{"formula": "half-Heusler TiFeSb", "case": "(110) slab, 6.2 Å slab", "xc": "BLYP", "computed VBM–CBM gap [eV]": 0.00}
{"formula": "RuCo4", "sg": "No. 12", "xc": "PET-OMat-S (machine-learned potential)", "Hill shear modulus [GPa]": 95.99, "Young's modulus (Voigt–Reuss–Hill average) [GPa]": 240.3, "Poisson's ratio (Voigt–Reuss–Hill average)": 0.252, "longitudinal wave speed c_L in a polycrystal [km/s]": 5.455, "S-wave velocity of the polycrystalline material [km/s]": 3.143, "Debye temperature derived from elastic moduli [K]": 460.2}
{"formula": "SrGe2", "sg": "P-3m1", "case": "(11-20) surface, 10.3 Å film", "xc": "LDA", "work function Φ [eV]": 3.77}
{"formula": "ScGaO3", "sg": "No. 12", "xc": "r2SCAN", "remark": "doubtful: it includes the strain energy of another functional's geometry", "ΔE_f [eV atom⁻¹]": -3.00}
{"formula": "SnSi5", "sg": "C2/m", "case": "Sb substituting for Sn, 1 in 6", "xc": "LDA", "computed E_LUMO − E_HOMO [eV]": 0.000}
{"formula": "ordered In0.4Al0.6P0.2As0.8", "sg": "No. 44", "case": "(010) slab, 6.2 Å slab", "xc": "PBE", "ionization potential (IP) [eV]": 4.93}
{"formula": "HfSnS4", "case": "(110) slab, slab thickness ca. 8 Å, Miller indices {100} referred to the underlying cubic lattice", "xc": "LDA", "electron affinity χ [eV]": 5.55}
{"formula": "Zr2TiPdSi4", "sg": "No. 6", "xc": "PBE", "remark": "doubtful: it includes the strain energy of another functional's geometry", "ΔE_f [eV atom⁻¹]": -0.63}
{"formula": "Y2O3", "sg": "No. 167", "case": "(0001) slab, 14.9 Å slab", "xc": "LDA", "computed min. direct gap [eV]": 2.598, "expt.": "bulk Y2O3 (bixbyite, Ia-3): band gap 5.5 eV"}
{"formula": "SnPtS2Se2", "sg": "No. 12", "case": "2D sheet, layer number N = 1", "xc": "LDA", "remark": "doubtful: it includes the strain energy of another functional's geometry", "ΔE_f [eV atom⁻¹]": -0.40}
{"formula": "ordered FeGe0.5Si0.5", "sg": "No. 31", "xc": "PBEsol", "cell parameter a [Å]": 3.019, "b [Å]": 5.493, "unit-cell parameter c [Å]": 5.996, "ρ_calc [g/cm^3]": 7.094, "mean distance to the closest neighbouring atom [Å]": 2.320, "min. internuclear distance [Å]": 2.283}
{"formula": "CrSBr", "sg": "Pmmn", "xc": "HSE03", "magnetization M [μB/atom]": 1.00, "expt.": "saturation moment per atom 0.9167 μB (orthorhombic layered van der Waals, single crystal, in a saturating field, magnetization)"}
{"formula": "MnCoPd2", "sg": "Pmmm", "case": "(110) surface, 4.4 Å film", "xc": "r2SCAN", "DOS within ~0.2 eV of E_F [states/eV per atom]": 0.526, "electron spin polarization in an energy window around E_F [%]": -36.42, "largest local magnetic moment (spin contribution) [μB]": 4.217}
{"formula": "LiFeO2", "sg": "I41/amd", "xc": "PBEsol", "cell parameter a [Å]": 3.991, "unit-cell parameter c [Å]": 8.122, "expt.": "a = 4.047, c = 8.749 Å (X-ray powder diffraction)"}
{"formula": "Se2S7", "sg": "No. 1", "case": "As at the Se position (site 2 of 2), 25% As substitution", "xc": "HSE06@PBE", "computed E_LUMO − E_HOMO [eV]": 0.973, "M_tot per cell [μB]": 1, "largest local magnetic moment (spin contribution) [μB]": 0.239}
{"formula": "willemite-II Si3N4", "sg": "No. 220", "case": "O at the N position, 1 in every 16 substituted", "xc": "PBEsol", "energy of substitution [eV]": 0.78}
{"formula": "ZrNbN2", "sg": "No. 187", "xc": "PBEsol", "average volume per atom [Å3/atom]": 11.1}
{"formula": "CuIn2S4", "sg": "No. 227", "xc": "LDA", "average volume per atom [Å3/atom]": 19.9}
{"formula": "Re3WS4Se4", "sg": "No. 160", "xc": "PBE+D3(BJ)", "average volume per atom [Å3/atom]": 18.1}
{"formula": "Pb2SnS2Se", "sg": "No. 156", "xc": "r2SCAN", "computed VBM–CBM gap [eV]": 0.36}
{"formula": "monoclinic Li2ZrO3", "sg": "No. 15", "xc": "HSE06@PBE", "computed min. direct gap [eV]": 5.855, "expt.": "smallest direct gap 5.5 eV (powder, UV-vis diffuse reflectance)"}
{"formula": "PdPtGe2", "sg": "No. 31", "xc": "LAK", "remark": "doubtful: it includes the strain energy of another functional's geometry", "enthalpy of mixing ΔH_mix from the Pnma end members PtGe and PdGe [meV atom⁻¹]": -17.62}
{"formula": "GeSb2Se4", "case": "neutral Se vacancy (site 3 of 4) in a sheet, simulation box of 28 atoms", "xc": "rev-vdW-DF2", "remark": "doubtful", "work function Φ [eV]": 4.90}
{"formula": "TaMo3Ge4Si4", "sg": "No. 107", "xc": "PBE", "ρ_calc [g/cm^3]": 8.173, "mean distance to the closest neighbouring atom [Å]": 2.659, "cell parameter a [Å]": 4.657, "unit-cell parameter c [Å]": 16.33, "mean interatomic distance between tantalum and its 10 nearest neighbouring atoms [Å]": 2.707, "mean interatomic distance between molybdenum and its 10 nearest neighbouring atoms [Å]": 2.694}
{"formula": "ordered AlAs0.75Sb0.25", "sg": "No. 8", "case": "(010) slab, 10.3 Å slab", "xc": "HSE06@PBE", "electron affinity χ [eV]": 4.21}
{"formula": "Nb2InC MAX phase", "case": "B at the C position, 1 in every 8 substituted", "xc": "LAK", "remark": "doubtful: it includes the strain energy of another functional's geometry", "energy of substitution [eV]": -0.14}
{"formula": "ordered Sc0.5In0.5N", "sg": "No. 123", "case": "(110) slab, 9.1 Å slab", "xc": "rev-vdW-DF2", "work function Φ [eV]": 4.07}
{"formula": "valentinite (Sb2O3)", "case": "(001) slab, 8.1 Å slab", "xc": "PBEsol", "electron affinity χ [eV]": 3.64}
{"formula": "GaN", "xc": "PBE", "computed largest eigenvalue gap in the neighborhood of the Fermi level [eV]": 1.927, "computed E_LUMO − E_HOMO [eV]": 1.927, "expt.": "band gap 3.39 eV (bulk)"}
{"formula": "Co3NiSi2", "sg": "Pm", "xc": "MACE-MPA-0 (machine-learned potential)", "ΔE_f [eV atom⁻¹]": -0.48}
{"formula": "Cs2SnI6", "sg": "No. 225", "case": "(111) slab, 6.7 Å slab", "xc": "HSE03", "computed min. direct gap [eV]": 1.208}
{"formula": "ordered In0.5Ga0.5Se", "sg": "No. 156", "case": "2D sheet, 3 monolayers", "xc": "PBE+D3(BJ)", "remark": "doubtful", "electron affinity χ [eV]": 4.48}